Simulation summary

Formula; Symmetry; System; Functional; Remark; Result; observed
AuAg2In; P4/mmm; Pb substituting for In, 1 in 8; r2SCAN+SOC; doubtful: it includes the strain energy of another functional's geometry; ΔE_sub 0.8 eV; -
LaZnIn; P63mc; Cd substituting for In, substitution level 1/8; vdW-DF2; doubtful: it includes the strain energy of another functional's geometry; ΔE_sub 0.4 eV; -
La4Ti3O12; R-3; -; PBE0; -; "calculated largest E_g near the Fermi energy 5.328 eV; calculated energy gap between occupied and unoccupied states 5.328 eV"; band gap = 3.9 eV (powder, diffuse reflectance)
PdTe; R-3m; neutral H at an interstitial site, 28-site supercell, μ_Te at the Te-rich limit; r2SCAN+rVV10; -; ΔE_f 1.1 eV; -
Hf2NiZnN; P4/nmm; (100)-oriented surface, 6.8 Å thick film; HSE12; doubtful: it includes the strain energy of another functional's geometry; surface energy 1.8 J/m^2; -
Ti8C5; R-3m; Ge substituting for C (site 3 of 3), substitution level 1/10; PET-MAD-S 1.6 (machine-learned potential); -; ΔE_sub 4.2 eV; -
BaAgCuSb2; P4/nmm; (100) surface, 4.7 Å film; r2SCAN; -; E_vac − E_F 3.7 eV; -
Au5AgZn4; P4/mmm; -; r2SCAN; -; formation energy from the elements -0.2 eV/atom; -
CrB-type MnB; -; Lu substituting for Mn, doped with 8.33% lutetium; PBEsol; -; "electronic DOS in a window of about ±0.4 eV centered on the Fermi energy 0.603 states/eV per atom; spin polarization P close to the Fermi level 19.87 %; net spin magnetization integrated over the cell 16.85 Bohr magnetons; maximum site-projected spin moment 1.780 Bohr magnetons"; -
Pb4Sn4Se3Te5; Cm; Ge substituting for Pb (site 1 of 3), substitution level 1/8; rev-vdW-DF2; doubtful: it includes the strain energy of another functional's geometry; ΔE_sub 0.7 eV; -
famatinite Cu3SbS4; -; Hf substituting for Sb, substitution level 1/4; HSE06; -; electronic DOS in a window of about ±0.4 eV centered on the Fermi energy 0.281 states/eV per atom; -
Ge6SSe3Te2; P1; neutral S interstitial, 36 atoms per supercell; LDA; -; "calculated largest E_g near the Fermi energy 0.202 eV; calculated energy gap between occupied and unoccupied states 0.202 eV"; -
K2TlBr3; Immm; (010)-oriented surface, 13.1 Å thick film; PBEsol; -; surface energy 0.1 J/m^2; -
Cs2Bi2O5; P1; -; PBEsol; doubtful: a reported test of magnetic order or of stability may not show what is said of it; "Hill-averaged shear modulus G_H 9.67 GPa; VRH Young's modulus 25.70 GPa"; -
Mg6Y2Zr; P6/mmm; (11-20)-oriented surface, 8.9 Å thick film; r2SCAN+rVV10; -; E_vac − E_F 3.8 eV; -
Ti4Pd4Au3; I4/mmm; -; PBEsol; without LO-TO splitting; highest phonon wavenumber at q = 0 (without LO–TO splitting) 266 cm-1; -